rhombohedral CuNa₅Sb₂ (R3̄m) was studied in HSE06, where its theoretical bandgap equals 0.9 eV.
Within HSE06, FePtP6 (Pn-3) is found to have a theoretical bandgap of 0.5 eV.
Within r²SCAN, cubic NiCo₃Fe₄ (Im3̄m) is found to have a theoretical bandgap of 0.0 eV.
hexagonal ordered Cd₀.₂₅Zn₀.₇₅Se (P6₃mc) was studied in HSE06, where its theoretical bandgap equals 2.2 eV. Experimentally, Cd0.25Zn0.75Se (alloy, F-43m) has a band gap of 2.46 eV (film, 15 K, photoluminescence).